Simulation summary

Crystal  Space group  Method  Result  measured
La2Rh3AuGe4  #115  DFT (r2SCAN)  EFG tensor eigenvalue Vzz for La 3.68 ×10²¹ V/m²; η of the EFG at La 0.46; unsigned quadrupole coupling constant (QCC) of La 18.3 MHz; highest zero-field quadrupole resonance frequency of the La nuclei 3.85 MHz  -
C11H8Br2N4  #9  r2SCAN+rVV10  me* 7.50 mₑ  -
Li4TlBiO6  #5  DFT (r2SCAN)  per-atom electron population of the occupied Bi(6p) states 1.1; VBM-referenced center of mass of the occupied Bi 6p partial DOS -3.68 eV; per-atom electron population of the occupied O(2p) states 5.1; VBM-referenced center of mass of the occupied O 2p partial DOS -1.70 eV  -
BaMg2CoGa  #123  DFT (r2SCAN)  per-atom electron population of the occupied Ga(4p) states 3.1; band center ε_4p − EF of occupied Ga states -1.90 eV  -
La2SeSF2  #99  DFT (r2SCAN)  EFG tensor eigenvalue Vzz for Se -4.84 ×10²¹ V/m²; η of the EFG at Se 0.00; EFG tensor eigenvalue Vzz for S -2.06 ×10²¹ V/m²; η of the EFG at S 0.00; unsigned quadrupole coupling constant (QCC) of S 3.46 MHz; highest zero-field quadrupole resonance frequency of the S nuclei 1.73 MHz  -
Ni9Ga2Ge  #123  DFT (r2SCAN)  volume-normalized absorption cross section of a small nanosphere in water (400–700 nm) 17 μm²/μm³; volume-normalized absorption cross section of a small nanosphere in water (700–1350 nm) 2.6 μm²/μm³  -
La3CoIn  C2/m  DFT (r2SCAN)  heat of formation -0.24 eV/atom  -
Zr3GaO  Cmcm  DFT (r2SCAN)  per-atom electron population of the occupied Zr(4d) states 2.9; band center ε_4d − EF of occupied Zr states -1.99 eV; per-atom electron population of the occupied Ga(4s) states 1.1; band center ε_4s − EF of occupied Ga states -6.73 eV; per-atom electron population of the occupied Ga(4p) states 2.5; band center ε_4p − EF of occupied Ga states -2.24 eV  -
Mg5In4  #139  DFT (r2SCAN)  shear modulus 11.3 GPa; Young's modulus 31.4 GPa; ν 0.39; calculated density 4.68 g cm⁻³; inverse volume compressibility 45.5 GPa; universal anisotropy index A^U 1.6  -
CrCo2Ni6  #69  DFT (r2SCAN)  shear modulus 107 GPa; Young's modulus 272 GPa; ν 0.27; calculated density 8.93 g cm⁻³; inverse volume compressibility 198 GPa; universal anisotropy index A^U 1.1  -
La2CuPtO6  P21/c  r2SCAN+U  per-atom electron population of the occupied Pt(5d) states 7.6; VBM-referenced center of mass of the occupied Pt 5d partial DOS -3.70 eV; per-atom electron population of the occupied O(2p) states 4.9; VBM-referenced center of mass of the occupied O 2p partial DOS -2.96 eV  -
Y4PtSe3  #139  DFT (r2SCAN)  per-atom electron population of the occupied Y(4d) states 2.1; band center ε_4d − EF of occupied Y states -3.12 eV; per-atom electron population of the occupied Pt(5d) states 9.0; band center ε_5d − EF of occupied Pt states -3.40 eV; per-atom electron population of the occupied Se(4p) states 4.6; band center ε_4p − EF of occupied Se states -4.71 eV  -
Tl2Ge2Se5  C2/c  r2SCAN+rVV10  cell volume per atom 28.9 Å^3/atom  volume 29.15 Å³/atom (diffraction)
Sc2Cu4Ga3Al  #115  DFT (r2SCAN)  ħω_p 5.82 eV; rms electron group velocity at EF 6.49 ×10⁵ m/s; ρ·λ 9.85 ×10⁻¹⁶ Ω m²; lowest Drude plasma frequency 5.40 eV; ωp,max 6.02 eV; ρ × λ (best axis) 8.98 ×10⁻¹⁶ Ω m²  -
Ti3GaC  #65  DFT (r2SCAN)  heat of formation -0.68 eV/atom  -
TiRhZnIn  #216  DFT (r2SCAN)  per-atom electron population of the occupied In(5s) states 1.2; band center ε_5s − EF of occupied In states -6.88 eV; per-atom electron population of the occupied In(5p) states 2.9; band center ε_5p − EF of occupied In states -3.36 eV  -
Zr3Mo  P4/mmm  DFT (r2SCAN)  heat of formation 0.05 eV/atom  -
Gd2ThMg  #123  DFT (r2SCAN)  average partial charge on gadolinium by Bader partitioning 0.57 e; average partial charge on thorium by Bader partitioning -0.68 e; average partial charge on magnesium by Bader partitioning -0.46 e  -
Mg2HfZrN4  P2/m  r2SCAN shifted to the HSE06 gap  index of refraction for 589 nm light polarized perpendicular to the bc-plane 2.66; n (E ∥ b, λ = 589 nm) 2.91; index of refraction for c-polarized light (589 nm) 2.91  -
Ti3Mo2Pt  #65  DFT (r2SCAN)  interband contribution to ε2 at 3 eV 19; interband contribution to ε2 at 5 eV 12  -
Ca2Pd4CuAs3  P-4m2  DFT (r2SCAN)  heat of formation -0.73 eV/atom  -
Ti2PdAuAl2  #187  DFT (r2SCAN)  Ti local moment 0.69 Bohr magnetons; Pd local moment 0.06 Bohr magnetons; Au local moment 0.04 Bohr magnetons  -
BaErF5  C2/c  DFT (r2SCAN)  cell volume per atom 14.6 Å^3/atom  -
Na2Li2SrBi2  #166  r2SCAN+rVV10 shifted to the HSE06 gap  no(589 nm) 4.11; index of refraction for c-polarized light (589 nm) 4.48  -
C16H8Cl2N2O2S2  #2  DFT (r2SCAN)  r2SCAN-calculated gap in the absence of spin-orbit effects 1.23 eV  -
Na3Ni2FeO6  C2/m  r2SCAN+U  heat of formation -1.50 eV/atom  -
NiMn4O8  #12  r2SCAN+U  Ni local moment 1.45 Bohr magnetons  -
LaFe2B6  #71  DFT (r2SCAN)  C44 203 GPa; C55 179 GPa; C66 184 GPa  -
Ba2AgTl3  #8  DFT (r2SCAN)  heat of formation -0.44 eV/atom  -
CaB4O6F2  P-1  r2SCAN shifted to the HSE06 gap  refractive index in the long-wavelength limit 1.49; electronic dielectric constant 2.22; real part of the complex refractive index at 589 nm 1.50; static electronic birefringence 0.076; birefringence at 589 nm 0.078; Abbe number 91  -
Ba3Al2ZrO8  #164  DFT (r2SCAN)  r2SCAN-calculated gap in the absence of spin-orbit effects 4.24 eV  -
CoSn2O5  Cmcm  r2SCAN+U  per-atom electron population of the occupied Co(3d) states 7.2; VBM-referenced center of mass of the occupied Co 3d partial DOS -2.28 eV; per-atom electron population of the occupied Sn(5s) states 0.6; VBM-referenced center of mass of the occupied Sn 5s partial DOS -7.07 eV; per-atom electron population of the occupied Sn(5p) states 0.9; VBM-referenced center of mass of the occupied Sn 5p partial DOS -4.48 eV  -